Calculated properties

With AM05, we obtain for dicopper oxide in #224 (ε_biax = -1.2% in the (001) plane) a computed band gap of 0.5 eV. Measurements on unstrained Cu2O (Pn-3m) find a band gap of 2.17 eV (0 K, direct).
With WC, we obtain for ZnMgO2 in #59 a computed band gap of 1.8 eV. In experiments on Mg0.5Zn0.5O (alloy), the band gap is 4.5 eV (film).
Calculations on indium(II) telluride in #12 with HSE06@PBE (remark: doubtful: the step to a band edge, which was taken from another method's bands, may not hold here) yield a computed band gap of 0.5 eV. In experiments on InTe (tetragonal TlSe-type, I4/mcm), the band gap is 0.4 eV (77 K, scanning tunnelling spectroscopy).
With HSE06@PBE, we obtain for a free-standing 2D crystal of MoWS4 a computed band gap of 2.3 eV.
With LDA+U, we obtain for SnTiMn2O6 in #146 a computed band gap of 1.8 eV.
Calculations on PbSb2O6-type SrSb2O6 in P-31m with DFT-LDA yield a computed band gap of 2.6 eV. When it is measured, the band gap is 5.0 eV (powder, optical).
Calculations on GeCr2O4 in Fd-3m with r²SCAN (remark: not the ground state) yield a computed band gap of 1.0 eV.
Calculations on a sheet of GeSnSe4 with DFT-LDA yield a computed band gap of 0.2 eV.
With GLLB-SC, we obtain for Pb2SbBr in #156 ((0001) plane strained biaxially by +1.5%, remaining dimensions unchanged) a computed band gap of 0.8 eV.
With HSE, we obtain for HgCdTe2 in #156 a computed band gap of 0.4 eV.
Calculations on AlIn2Cu3O6 in #12 with r²SCAN yield a computed band gap of 1.1 eV.
With SCAN, we obtain for Ge7Si in #12 ((001) plane strained biaxially by +1%, remaining dimensions unchanged) a computed band gap of 0.3 eV.
Calculations on hexagonal GaInO3 ((0001) plane strained biaxially by +2%, remaining dimensions unchanged) with HSE06@PBE yield a computed band gap of 2.8 eV. In experiments on unstrained GaInO3 (β-Ga2O3 type, C2/m), the band gap is 3.3 eV (approximate).
With DFT-LDA, we obtain for GaB5N4P2 in #8 (P = 2 GPa) a computed band gap of 0.6 eV.
With HSE06@PBE, we obtain for Al2BiLuO6 in #123 a computed band gap of 4.4 eV.
Calculations on SrO in P4/nmm with GGA-PBEsol yield a computed band gap of 3.1 eV. As measured, SrO (Fm-3m) has a band gap of 6.0 eV.
With GGA-PBEsol, we obtain for Ga5In2P7 in #160 (+4.5% strain along [1-100], no Poisson relaxation) a computed band gap of 0.6 eV.
With GGA-PBEsol, we obtain for PbSiO4 in I-4m2 (remark: doubtful: the gap is so narrow that the bands may be crossed or inverted) a computed band gap of 0.0 eV.
With HSE06@PBE, we obtain for HfGeSi2O8 in #17 a computed band gap of 5.5 eV.
Calculations on RuCo2Ni in P4/mmm with WC yield a computed band gap of 0.0 eV.
With HSE03, we obtain for Pb6S3SeTe2 in #12 a computed band gap of 0.9 eV.
Calculations on Ge2SiC3 in Cm with GGA-PBE yield a computed band gap of 0.0 eV.
With rSCAN, we obtain for Pd3Mg2O8 in #186 (in the Mg2Ni3O8 lattice) a computed band gap of 1.2 eV.
With HSE, we obtain for Ni2SbBr in #187 a computed band gap of 0.0 eV.